formula	space group	system	functional	remark	average volume per atom [A^3/atom]	experiment
Al2 Ru3 Si1	#65	under biaxial strain of +1.5% in the (100) plane	DFT (r2SCAN)	-	13	-
Cu1 Se1 Te1 V6	#174	-	DFT (r2SCAN)	-	15	-
P2 Si1 Zn1	#33	under uniaxial strain of -0.75% in the [100] direction	MACE-MPA-0 (machine-learned potential)	-	20	-
Co4 Mo1 Ta5	#123	-	HISS	-	14	-
Rh7Sn3	C2/m	-1.5% uniaxial strain along [010]	DFT (PBEsol)	-	15	-
Fe1 Mn1 Ni4 Pt4	#99	-	hybrid DFT (HSE06)	not the ground state	14	-
Ag3 As2 La1	#164	-	DFT (r2SCAN)	-	21	-
Cu1 Ni3 Pt4	#123	under uniaxial strain of +3% in the [001] direction	PET-OMat-S (machine-learned potential)	-	14	-
Te4 Ti5	#87	under uniaxial strain of -2% in the [110] direction	DFT (r2SCAN)	-	22	unstrained Te4 Ti5 (I4/m): volume 21.65 Å³/atom (diffraction)
B4 V1 W1	#47	under uniaxial strain of -2% in the [100] direction	HISS+SOC	-	8	-
Cu1 F8 Mg2	#12	-	DFT (PBEsol)	-	11	-
Cu2 Ni2 Rh1 Ti1	#44	-	HISS	-	12	-
B3 Re1	#166	under biaxial strain of -3% in the (0001) plane	SCAN+rVV10	-	9	-
TaS2	Fmm2	started as Fmm2	HSE06+D3(BJ)	-	18	TaS2 (P63/mmc): volume 19.18 Å³/atom (diffraction)
Nb12 O33 W1	#5	-	SevenNet-0 (machine-learned potential)	-	15	-
Au2 F12 Mg1	#115	at p = 2 GPa	DFT (LDA)	-	13	-